First-principles data

[DFT-r2SCAN] Fe3CoAl4 in P4/mmm: elastic shear modulus = 95 GPa, Young's modulus = 233 GPa
[r2SCAN+U] calcite-type FeBO3: bulk elastic modulus = 196 GPa; vs experiment: bulk modulus = 223.5 GPa (trigonal, 298 K, adiabatic, Hill average from measured single-crystal stiffnesses, Brillouin scattering)
[r2SCAN+rVV10] YBiSe3 in P21/m, #11, no spin: mass density = 6.57 g/cm³, E_coh = 4.25 eV atom⁻¹
[DFT-r2SCAN] TiV5GaAl in Cmmm, #65: magnetic moment per atom = 0.00 μB per atom
[DFT-HSE06] BNO4 in P21/c, #14: calculated E_g = 3.76 eV
[DFT-r2SCAN] Zr5GaBi in P-6: heat of formation = -0.40 eV atom⁻¹
[r2SCAN+rVV10] GaNbWS5 in P1, #1: magnetic moment per atom = 0.00 μB per atom
[r2SCAN+U fit to orders] CrSbO4 in I41md, transition: Néel: Curie-Weiss temperature from energy mapping = -43 K
[r2SCAN+U] Cu2Zn3NiV4O16 in C2/m, #12: bulk elastic modulus = 128 GPa
[r2SCAN+U] CuGa2O4 in Imma, #74: volume = 10.3 Å^3/atom
[DFT-r2SCAN] K2Mn3AlGe4 in P4/nmm, #129: calculated E_g = 0.00 eV
[DFT-r2SCAN] Co3NiPt5 in I4mm: volume = 13.5 Å^3/atom
[DFT-r2SCAN] Mn2CuHg in Fm-3m, #225: largest site-resolved magnetic moment = 4.10 μ_B, μ_0M_s = 0.00 T, spin polarization ratio at the Fermi energy (absolute value) = 0.00 %, energy of the lowest non-ferromagnetic order relative to the ferromagnetic state = -31 meV per magnetic atom
[DFT-r2SCAN] Ba5Ir2O10 in C2221: heat of formation = -2.19 eV atom⁻¹
[r2SCAN+U] CaCrMoO4 in Pmmn: mass density = 4.75 g/cm³, formation energy with respect to competing phases = 56 meV/atom
[r2SCAN+rVV10] KTaO2 in P63/mmc: heat of formation = -2.37 eV atom⁻¹
[DFT-r2SCAN] SrAgNbO4 in Cmc21: mass density = 6.02 g/cm³, E_coh = 5.67 eV atom⁻¹
[DFT-HSE06] AgSbS2 in P4122, #91: calculated minimum direct band gap = 0.92 eV; vs experiment: AgSbS2 (miargyrite, monoclinic, Cc): band gap = 1.72 eV (powder, diffuse reflectance spectroscopy)
[DFT-r2SCAN] La2Tc2O7 in Fd-3m, #227, (211) slab (remark: may be polar): surface energy γ = 1.47 J/m2
[DFT-r2SCAN] Nb5CuB3 in Pm: magnetic moment per atom = 0.00 μB per atom
[r2SCAN+DMFT at 600 K with a fixed double counting, paramagnetic] Fe5Al4 in I4/mmm, #139: gap in the paramagnetic DMFT spectral function = 0.0 eV, largest equal-time local moment ⟨m_z²⟩^(1/2) from dynamical mean-field theory (DMFT) = 2.31 μ_B, largest persistent on-site moment along one axis in the paramagnetic DMFT solution = 1.78 μ_B
[GW (G₀W₀@r2SCAN)] Cs5Li3Al6TiF30 in Cm: calculated E_g = 6.39 eV
[r2SCAN+DMFT at 600 K with a fixed double counting, paramagnetic] Mg2Pd6Ag in P42/mnm, #136: gap in the paramagnetic DMFT spectral function = 0.0 eV, mass renormalisation factor within DMFT = 1.01, DMFT Sommerfeld coefficient C_el/T per formula unit = 3.3 mJ/(mol K²), largest equal-time local moment ⟨m_z²⟩^(1/2) from dynamical mean-field theory (DMFT) = 0.45 μ_B, largest persistent on-site moment along one axis in the paramagnetic DMFT solution = 0.00 μ_B
[r2SCAN+U] Li9MnFe6(PO4)8 in Pm, #6: bulk elastic modulus = 93 GPa
[DFT-r2SCAN] Cr2Mo2N3 in P-3m1, #164: mass density = 7.84 g/cm³, formation energy with respect to competing phases = 34 meV/atom, E_coh = 5.27 eV atom⁻¹, density of states at the Fermi energy = 0.35 per eV per atom
[PBEsol+DMFT at 600 K with a fixed double counting] Ni2Pd3 in I4/mmm, double counting: fixed, bands: pbesol, kelvin: 600: magnetic-ion character at the poorer band edge in DMFT, set to 0 if gapless or if a wide band determines the gap = 0.00 %
[DFT-r2SCAN] Ba4ZrIr2O12 in R-3m: bulk elastic modulus = 116 GPa
[r2SCAN+rVV10] TiSiOF6 in P21/c, #14: mass density = 2.99 g/cm³, formation energy with respect to competing phases = 15 meV/atom, E_coh = 5.47 eV atom⁻¹
[DFT-r2SCAN] Al2SnSi2 in P2, #3: volume = 20.7 Å^3/atom
[r2SCAN+rVV10] Cd4TlBiAs4 in P2/m, #10, (201) slab: surface energy γ = 0.48 J/m2
[DFT-r2SCAN] Mn4CoAu in P42/mmc: mass density = 9.13 g/cm³, formation energy with respect to competing phases = 93 meV/atom, E_coh = 3.70 eV atom⁻¹, density of states at the Fermi energy = 0.43 per eV per atom
[DFT-r2SCAN] W3Co2Al in Fd-3m: heat of formation = 0.06 eV atom⁻¹